Q: What does RPBE give for Sr2TiSnO6 in I4/m?
A: The volume per atom is 13 Å^3/atom.

Task: estimate the MACE-MPA-0 (machine-learned potential) result for lanthana (La₂O₃) in #191 ((0001) plane strained biaxially by -1%).
Answer: volume per atom 23 Å^3/atom
Measurements on unstrained La2O3 (Ia-3) find a volume of 18.62 Å³/atom (diffraction).

Task: estimate the PBE result for hexagonal zinc telluride in #186.
Answer: volume per atom 30 Å^3/atom
Experimentally, it has a volume of 27.59 Å³/atom (diffraction).

Task: estimate the PBE+D3 result for Cs₂BaPbI₆ in #123.
Answer: volume per atom 55 Å^3/atom

Task: estimate the PBE result for BaSnHf₂O₆ in #121.
Answer: volume per atom 14 Å^3/atom

Q: What does PBE give for TaVS₅ in #107 (at 0.5 gigapascals)?
A: The volume per atom is 32 Å^3/atom.

Task: estimate the PBE result for WZr₂SnS₈ in #12.
Answer: volume per atom 24 Å^3/atom

Task: estimate the PBEsol result for B2 AgZn.
Answer: volume per atom 15 Å^3/atom
As measured, it has a volume of 15.72 Å³/atom (diffraction).

Task: estimate the GFN1-xTB (tight binding) result for Ga₂Al₃As₅ in #119.
Answer: volume per atom 23 Å^3/atom

Task: estimate the SevenNet-l3i5 (machine-learned potential) result for Ni₂Cu₃Al₅ in #123 (remark: doubtful: it relaxed to a cell whose proportions differ from the given one's by over 8%).
Answer: volume per atom 13 Å^3/atom

Q: What does SevenNet-0 (machine-learned potential) give for Hf₃Ni₂Si₃ in #63?
A: The volume per atom is 15 Å^3/atom.
Measurements on it find a volume of 15.35 Å³/atom (diffraction).

Q: What does LDA give for Bi2O3 in Fd-3m?
A: The volume per atom is 17 Å^3/atom.
Measurements on Bi2O3 (P-421c) find a volume of 16.88 Å³/atom (diffraction).